Simulation summary

Calculations on monoclinic PdSe₂ in P2₁/c (biaxially strained by -1% in the (010) plane) with rVV10 yield a longest distance from Pd to its first shell of neighbours of 2.520 Å and a strain normal to the (010) plane of 0.476 %.
With PBEsol, we obtain for brannerite-type ZnV₂O₆ (-2% axial strain in the [001] direction) a volume of 10.8 Å³/atom. In the lab, unstrained ZnV2O6 (C2) shows a volume of 11.07 Å³/atom (diffraction).
Calculations on monoclinic IrGeTe₄ in P2/m (keeping the IrSnTe₄ lattice) with LDA yield a density of states within about 0.2 eV of the Fermi level of 0.453 states/eV per atom.
Calculations on tetragonal CaCu₂GeS₄ in I4̄2m with AK13 yield an onset of strong absorption (10 per μm) of 2.341 eV, a reflectance at 589 nm of 23.00 %, a refractive index at 589 nm of 2.842, an extinction coefficient at 589 nm of 0.032, a refractive index at 193 nm of 2.516 and an extinction coefficient at 193 nm of 0.684.
Calculations on CaMgNi4 in F-43m with MN12-SX yield a density of states within about 0.2 eV of the Fermi level of 0.408 states/eV per atom.
Calculations on rhombohedral Sc₃Co₄Zn in R3̄m with TPSS yield a density of states within about 0.2 eV of the Fermi level of 0.502 states/eV per atom.
With PBEsol, we obtain for HfMn2Ga5 in I4/mmm (spins alternating (101) planes) a density of states within about 0.4 eV of the Fermi level of 0.748 states/eV per atom, a largest spin moment on one atom of 2.171 μB and an energy relative to the ferromagnetic start of 266.9 meV per Mn atom.
With r2SCAN, we obtain for tetragonal Na₂MgH₄ in I4/mmm a volume of 12.3 Å³/atom.
Calculations on orthorhombic YBO₂Se in Cmc2₁ (+1.2% axial strain in the [010] direction) with HSE06 yield a theoretical band gap of 3.38 eV. Experimentally, unstrained YBO2Se (Cmc21) has a band gap of 3.45 eV (optical).
Calculations on In2Al3N5 in C2/m (+2% biaxial strain in the (001) plane, other dimensions held) with HSE06 yield a theoretical smallest direct gap of 3.229 eV.
With HSE06, we obtain for tetragonal Ba₃ScAlO₆ in I4mm a theoretical band gap of 3.36 eV.
With DSH, we obtain for hexagonal ScI₃ in P6₃/m (starting from the P63 structure) a theoretical smallest direct gap of 3.965 eV.
With PBEsol, we obtain for trigonal Au₅Ag₄Sb in P3m1 (at 4 GPa) a volume of 19.2 Å³/atom.
Calculations on rhombohedral Li₃NbSeTe₃ in R3m with MACE-MPA-0+D3(BJ) (machine-learned potential) yield an energy of formation of -0.68 eV/atom.
Calculations on cubic Mn₂CoIn in F4̄3m with rSCAN (remark: doubtful) yield a density of states within about 0.2 eV of the Fermi level of 0.395 states/eV per atom, a mean Fermi velocity of 2.806 10⁵ m/s, a spin polarisation near the Fermi level of 46.63 % and a largest spin moment on one atom of 3.445 μB.
Calculations on C2N2Te3 in Pnma (+3.6% biaxial strain in the (100) plane) with rVV10 yield an energy relative to the unstrained cell of 4.513 meV/atom and a mean in-plane stress, positive in tension of 0.717 GPa.